Computed values

According to r²SCAN, Zr$_{5}$Ge$_{2}$Te$_{2}$ in No. 64 has a volume per atom of 21.4 Å^3/atom.
According to r²SCAN, La$_{2}$Ni$_{3}$ZnAs$_{4}$ in No. 115 has a volume per atom of 17.6 Å^3/atom.
According to r2SCAN+rVV10, CoSCl in Pmmn has a volume per atom of 17.6 Å^3/atom.
According to r²SCAN, K$_{3}$BS$_{3}$O$_{12}$ in No. 73 has a volume per atom of 14.9 Å^3/atom.
According to r²SCAN, CrSn$_{2}$ in No. 70 has a volume per atom of 21.6 Å^3/atom. Experimentally, it has a volume of 19.60 Å³/atom (diffraction).
At the r²SCAN level, Cs$_{3}$NaIrO$_{4}$ in No. 15 shows a volume per atom of 22.7 Å^3/atom.
At the r2SCAN+rVV10 level, Gd$_{6}$NiCl$_{10}$ in No. 2 shows a volume per atom of 27.4 Å^3/atom.
According to r²SCAN, MnPtCuGa in No. 216 has a volume per atom of 14.0 Å^3/atom.